With SCAN, we obtain for Hf$_2$NiCu$_3$AlGa (P3m1, #156) a computed energy band gap of 0.0 eV.
With SCAN+rVV10, we obtain for CsSrSb (P63/mmc) an electron effective mass of 0.37 m₀.
With HSE, we obtain for YTeF (P6$_3$/mmc, #194) (+2.4% uniaxial deformation along [11$\bar{2}$0]) a computed energy band gap of 1.1 eV.
Calculations on Fe2Mn (Immm) with GGA-PBEsol (remark: not the ground state; doubtful) yield a computed energy band gap of 0.0 eV.
With MN15-L, we obtain for In (indium metal) (I4/mmm, #139) an electronic DOS in a window of about ±0.2 eV centered on the Fermi energy of 0.445 states/eV per atom and an average band velocity magnitude at E$_F$ of 15.21 10⁵ m/s.
Calculations on Zn$_2$SnSiAs$_4$ (I$\bar{4}$, #82) with r²SCAN yield a computed energy band gap of 1.0 eV.
With PET-OMAD-S+D3(BJ) (machine-learned potential), we obtain for Sc$_6$YInAl$_4$N$_{12}$ (Cm, #8) a shear modulus (VRH average) of 46.12 GPa, a Hill-averaged Young's modulus of 125.9 GPa, a VRH Poisson's ratio of 0.365, a polycrystalline longitudinal sound velocity of 7.360 km/s, a transverse elastic wave velocity in the polycrystal of 3.393 km/s and an elastic Debye temperature θ$_D$ of 484.7 K.
With PET-OMat-S+D3(BJ) (machine-learned potential), we obtain for H$_6$InGaN$_2$F$_6$ (Cm, #8) (biaxially strained by +2% in the (001) plane) a total energy per atom referenced to zero strain of 1.384 meV per atom and a mean in-plane stress σ$_∥$ (positive = tensile) of 1.053 GPa.
Calculations on InAlPSb (Pmmm, #47) (fixed InGaPSb cell) with HSE (remark: doubtful) yield an average band velocity magnitude at E$_F$ of 10.91 10⁵ m/s.
With Stillinger-Weber (force field), we obtain for Cd$_3$Zn$_2$SSe$_4$ (R3m, #160) a B$_0$ of 60 GPa.
Calculations on Tl$_4$CdHgSi$_2$S$_8$ (P$\bar{4}$2m, #111) with DFT-LDA yield a computed energy band gap of 0.9 eV.
With HSE, we obtain for the lanthanum yttrium silicide LaY$_3$Si$_4$ (Amm2, #38) (Amm2 ordering, 50% unlike pairs) an electronic DOS in a window of about ±0.4 eV centered on the Fermi energy of 0.530 states/eV per atom.
Calculations on ilmenite-type MgGeO3 (R-3) with r2SCAN+D3(BJ) yield a total-energy difference E − E_P4mm of -320.6 meV per atom.
With rVV10, we obtain for C$_2$H$_{12}$F$_6$N$_6$Ti (C2/m, #12) (external pressure of 2 GPa) an average volume per atom of 9 Å³/atom.
With PBEsol+D3(BJ), we obtain for ZnSiPBi (Cc, #9) an average volume per atom of 23 Å³/atom.
Calculations on the strontium lanthanum nitride SrLaN (P4/nmm, #129) with SevenNet-0 (machine-learned potential) (remark: doubtful: it relaxed to a cell whose proportions differ from the given one's by over 8%) yield a lowest zone-center optical phonon frequency (negative if imaginary) of 50.06 cm⁻¹.
Calculations on the bismuth ruthenium scandium oxide Bi$_3$RuSc$_2$O$_9$ (P$\bar{3}$m1, #164) (fixed Bi$_3$RuFe$_2$O$_9$ cell) with HSE yield a computed energy band gap of 0.0 eV.
Calculations on USb$_2$ (uranium diantimonide) (P4/nmm, #129) (+1.5% uniaxial deformation along [100]) with r²SCAN (remark: doubtful: the cells may be in different spin or electronic states, so their differences needn't come from the stated change) yield an electronic DOS in a window of about ±0.4 eV centered on the Fermi energy of 0.839 states/eV per atom and a largest atomic spin magnetic moment of 2.165 Bohr magnetons. Experiment gives unstrained USb2 (ZrSiS type, P4/nmm) an ordered moment of 1.9 μB (for U).
With PET-OMAD-S (machine-learned potential), we obtain for Li3La3Pd2PtSi3 (Imm2) an average volume per atom of 19 Å³/atom.
With rev-vdW-DF2, we obtain for C6H4ClNO (P21) (-1% biaxial strain in the (100) plane) (remark: doubtful) a directionally averaged hole effective mass (harmonic mean) of 2.699 m₀.
With PET-OMat-S (machine-learned potential), we obtain for TaNbCr$_4$Mo$_2$ intermetallic (P$\bar{4}$m2, #115) a lowest zone-center optical phonon frequency (negative if imaginary) of 122.9 cm⁻¹.
Calculations on NaSO$_4$ (P$\bar{1}$, #2) with MACE-MPA-0 (machine-learned potential) yield an average volume per atom of 14 Å³/atom. Experimentally, it has a volume of 12.66 Å³/atom (150 K, diffraction).
Calculations on the magnesium cadmium zinc oxide MgCd$_2$ZnO$_4$ (Pmm2, #25) with rev-vdW-DF2 yield a D$_{calc}$ of 6.067 g/cm^3, an average nearest-neighbor distance ⟨d$_{NN}$⟩ of 2.083 Å, a unit-cell parameter a of 5.675 Å, a lattice constant b of 5.700 Å, a c-axis lattice parameter of 3.202 Å and an average Cd-site bond length (4 nearest neighbors) of 2.316 Å.
Calculations on C$_{12}$H$_4$I$_4$O$_2$S$_4$ (P$\bar{1}$, #2) ((100)-plane biaxial strain: +1%, cell clamped out of plane) with optPBE-vdW yield a total energy per atom referenced to zero strain of 0.076 meV per atom and a mean in-plane stress σ$_∥$ (positive = tensile) of 0.233 GPa.
Calculations on KCdCl$_2$Br (P4/mmm, #123) with BLYP yield an E$_f$ of -1.5 eV per atom.
With DFT-LDA, we obtain for the magnesium cerium platinum phosphide MgCePt$_2$P$_2$ (P$\bar{3}$m1, #164) an average volume per atom of 17 Å³/atom.
With SevenNet-l3i5 (machine-learned potential), we obtain for AsSbSTe2 (Imm2) a lowest zone-center optical phonon frequency (negative if imaginary) of -137.2 cm⁻¹.
Calculations on TaAs (tantalum monoarsenide) (P6$_3$/mmc, #194) with DFT-LDA yield an electronic DOS in a window of about ±0.2 eV centered on the Fermi energy of 0.523 states/eV per atom and an average band velocity magnitude at E$_F$ of 4.926 10⁵ m/s.
With SevenNet-l3i5 (machine-learned potential), we obtain for InGaPSb (P3m1) an E$_f$ of -0.2 eV per atom.
Calculations on TaV$_5$Nb intermetallic (P$\bar{1}$, #2) (external pressure of 10 GPa) with r²SCAN yield a computed energy band gap of 0.0 eV.
Calculations on V$_2$MnRu$_3$ intermetallic (P4/mmm, #123) with PET-OMat-S (machine-learned potential) (remark: not the ground state) yield a stiffness matrix element C44 of 94.54 GPa, a VRH Poisson's ratio of 0.312, a polycrystalline longitudinal sound velocity of 5.757 km/s, a transverse elastic wave velocity in the polycrystal of 3.009 km/s and an elastic Debye temperature θ$_D$ of 418.9 K.
Calculations on RhInCu2 (Pmm2) with GGA-PBEsol yield an electronic DOS in a window of about ±0.2 eV centered on the Fermi energy of 0.445 states/eV per atom, a shear modulus (VRH average) of 55.14 GPa, a Hill-averaged Young's modulus of 147.6 GPa, a VRH Poisson's ratio of 0.338, a polycrystalline longitudinal sound velocity of 4.729 km/s and a transverse elastic wave velocity in the polycrystal of 2.340 km/s.